First-principles data

Crystal & Symmetry & Case & experimental value & Theory & Remark & Result \\
\hline
La2TiGaO6 & P4/mmm & on the lattice of La2TiScO6 & - & PBE & - & DOS within ~0.2 eV of E$_{F}$ 0.292 states/eV per atom; near-E$_{F}$ spin polarization 54.78 %; max. atomic spin moment m$_{s}$ 0.550 Bohr magnetons \\
ZB indium monophosphide & - & +3% biaxial strain in the (001) plane & unstrained InP (F-43m): volume = 25.03 Å³/atom (diffraction) & PBE+D3(BJ) & - & atomic volume 26 Å³ per atom \\
gallium monoselenide & - & 2D sheet, +1% uniaxial strain along a shortest lattice vector & - & PW91 & - & electron affinity χ 4.1 eV \\
BaZrTe$_{3}$ & P6$_{3}$/mmc & - & - & PBEsol & - & DOS within ~0.2 eV of E$_{F}$ 0.396 states/eV per atom \\
CuAl$_{5}$Se$_{8}$ & F$\bar{4}$3m & - & - & PBEsol & without LO-TO splitting & ω$_{max}$(Γ) 387 cm-1 \\
K$_{2}$CaH$_{2}$Br$_{2}$ & P4/mmm & - & - & PBE+D3(BJ) & - & atomic volume 28 Å³ per atom \\
Cu2NiV3O8 & C2/m & - & - & PBE+U & - & magnetization M 0.1 μB/atom \\
NaLiS2 & P3m1 & +1.5% biaxial strain in the (0001) plane, other dimensions held & - & PBE+D3(BJ) & doubtful: the differences between the cells may be largely numerical noise or rounding & m$_{e}$* 0.57 m0 \\
ordered Hf$_{0.5}$Ti$_{0.5}$NiSi$_{2}$ & Pm & +2% uniaxial strain along [100] & - & PBE & - & atomic volume 14 Å³ per atom \\
Ni3Si & Pm-3m & - & a = 3.5 Å (L1_2), density = 7.91 g/cm³ (X-ray) & PBEsol & - & a 3.461 Å; ρ 8.179 g cm⁻³; mean nearest-neighbor separation 2.447 Å \\
GeBi$_{3}$SbS$_{7}$ & P3m1 & - & - & PBE & - & m$_{e}$* 0.23 m0 \\
aluminum orthotantalate & P$\bar{4}$m2 & - & AlTaO4 (C2/m): volume = 11.73 Å³/atom (diffraction) & MACE-MPA-0 (machine-learned potential) & - & atomic volume 10 Å³ per atom \\